DFT results

DFT-r2SCAN gives Sr2Si5N8 (Pmn2_1) a volume per atom of 12.1 Å^3/atom.

G₀W₀@PBE predicts that Ga2Sn2S5 (Pna2_1) (on the r2SCAN structure) has a calculated energy band gap of 2.48 eV. Experiment gives Ga2Sn2S5 (orthorhombic) a band gap of 2.02 eV.

HSE06+D3 predicts that spessartine (Mn3Al2Si3O12) (remark: D3 may have made this false; in its own antiferromagnetic order) has a net spin moment of 0.00 μB/atom.

BEEF-vdW gives Li2In2GeS6 (Cc) a lattice constant a of 12.443 Å, a cell parameter along the b axis of 7.224 Å, a unit-cell parameter c of 12.397 Å and a β angle of 110.06 deg. Experimentally, it has a = 12.165, b = 7.084, c = 12.131 Å (single crystal, 296 K, single-crystal diffraction, on the paper's own axes).

revPBE predicts that BaSm2Ti4O12 (Pm) has a lattice constant a of 12.384 Å, a cell parameter along the b axis of 7.698 Å, a unit-cell parameter c of 23.228 Å and a β angle of 91.03 deg.

DFT-HSE06 predicts that β-CdTeO3 (Pnma) (on the r2SCAN structure) has a calculated E_g^dir of 3.93 eV.

vdW-DF3-opt2 predicts that antifluorite magnesium silicide (remark: without LO-TO splitting) has a top zone-centre optical mode of 276 cm⁻¹. Experiment gives it a highest zone-centre phonon of 267 cm⁻¹ (at 300 K).

revPBE+D3 gives layered perovskite neodymium dititanate a static dielectric constant κ of 38.7. Experimentally, it has a static permittivity of 36 (ceramic, microwave).

vdW-DF-cx gives ErVO4 (I41/amd) a volume per atom of 12.9 Å^3/atom. When it is measured, the volume is 13.17 Å³/atom (diffraction).

DFT (LDA) predicts that CeCu2Si2 (I4/mmm) has a bulk modulus of 138 GPa. Experimentally, it has a bulk modulus of 125 GPa.

HSEsol gives green phase BaTm2CuO5 a lattice constant a of 11.891 Å, a cell parameter along the b axis of 5.537 Å and a unit-cell parameter c of 6.971 Å. When it is measured, a = 12.095, b = 5.6, c = 7.06 Å (diffraction, on the paper's own axes).

revPBE+D3 gives Ca2CuO3 (Immm) a volume per atom of 12.3 Å^3/atom. In the lab, Ca2CuO3 (Immm) shows a volume of 12.56 Å³/atom (diffraction).